First-principles data

Task: estimate the MVS result for Heusler MnFe2Si (biaxial ε∥ = +0.8%, (110) plane).
Answer: magnetic moment 1.7 μB per atom
Experimentally, unstrained MnFe2Si (Fm-3m) has a saturation moment per atom of 0.65 μB (magnetization).

Q: What does r²SCAN give for FePtF6 (space group R-3)?
A: The magnetic moment is 0.5 μB per atom.

Q: What does LDA give for MnFe2ZnN (space group P4/mmm) (+1% biaxial strain in the (110) plane)?
A: The magnetic moment is 0.9 μB per atom.

Q: What does AM05 give for MgPt2Ni (space group Cmmm)?
A: The magnetic moment is 0.0 μB per atom.

Task: estimate the PBEsol+U+SOC result for TmBi2O4Br (space group P4/mmm) (biaxial ε∥ = +1.5%, (001) plane).
Answer: magnetic moment 0.2 μB per atom

Q: What does PBEsol+SOC give for Sc6AlFeO2 (space group Fm-3m)?
A: The magnetic moment is 0.2 μB per atom.

Task: estimate the HSEsol result for CuV2O6 (space group P-1) (-1% uniaxial strain parallel to [001]).
Answer: magnetic moment 0.1 μB per atom

Task: estimate the BEEF-vdW result for BaCu3O4 (space group Cmmm) (+1.5% uniaxial strain parallel to [001]).
Answer: magnetic moment 0.1 μB per atom

Q: What does rev-vdW-DF2 give for Fe3Co4Ge (space group P4/mmm) (at 4 GPa)?
A: The magnetic moment is 1.8 μB per atom.

Q: What does rMS-RPBEl give for Mo2SSe2Te (space group P3m1) (on the lattice of Sn2SSe2Te)?
A: The magnetic moment is 0.7 μB per atom.

Q: What does HISS give for ScZrCoZn (space group P4mm)?
A: The magnetic moment is 0.2 μB per atom.

Task: estimate the r²SCAN result for Mn2FeC6As6 (space group P-31m).
Answer: magnetic moment 0.7 μB per atom